Compound; Symmetry; System; Method; Calculated min. direct gap [eV]; measured
GeSSe; Cc; -1% uniaxial strain along [001]; HSE06; 2.904; -
ScInGaAlO6; R3; +3% biaxial strain in the (0001) plane, other dimensions held; rev-vdW-DF2; 2.550; -
NbTaLi2O6; #146; +1.5% biaxial (0001) strain at constant perpendicular cell length; HSE06@PBE; 6.009; -
Al2GaInO6; #8; +4.5% biaxial (010) strain at constant perpendicular cell length; PBE; 2.284; -
LuAgK2Cl6; #225; 4 GPa; PBE+D3; 4.136; -
CuAlW2O8; C2/c; -; B3LYP; 2.323; -
Zn2MgSe3; #156; -; HSE06@PBE; 2.555; -
Na2S; Pnma; -; PBE; 2.252; -
ZnS; #186; P63mc (form 1) before relaxation; mBJ; 3.743; ZnS (zincblende, F-43m): band gap 3.7 eV (300 K)
zincblende CuCl; #216; -; GW (G0W0@PBE); 1.330; band gap 3.3 eV (approximate)
Ga5C3N; #186; -; HSE06@PBE; 1.361; -
Al2Ga4P5Sb; #8; ε_biax = -1.6% in the (010) plane; PBEsol; 0.711; -
β-Ga2O3; C2/m; +1.5% uniaxial strain along [100]; HSE06@PBE; 3.962; unstrained Ga2O3 (β, monoclinic, C2/m): smallest direct gap 4.76 eV
MgZnO2; P3m1; -2.25% uniaxial strain along [11-20]; PBE+D3; 1.283; MgZnO2 (alloy, P63mc): band gap 4.5 eV (film)
ScIn2AlN4; P-42m; -; HSE03; 2.343; -
WSeS; -; freestanding sheet, +1.5% uniaxial strain along the shortest lattice vector; PBE; 1.578; -
Hf2ZrSnO8; Amm2; -; TPSS; 3.129; -
AlLuO3; #160; -; PBE0@PBE; 6.203; -
LaSc2S4I; P4/mmm; -2% uniaxial strain along [100]; HSE03; 1.328; -
NaAuBr2; R-3m; -; SCAN; 1.291; -
half-Heusler CoZrSb; #216; -; PBE; 1.756; -
TaBiBa2S6; #225; 2 GPa; HSE06@PBE; 1.988; -
AlGa2As3; #44; ε_biax = +1.5% in the (001) plane; r²SCAN; 1.238; -
HgBi2TiO6; P4mm; -; B3LYP; 3.703; -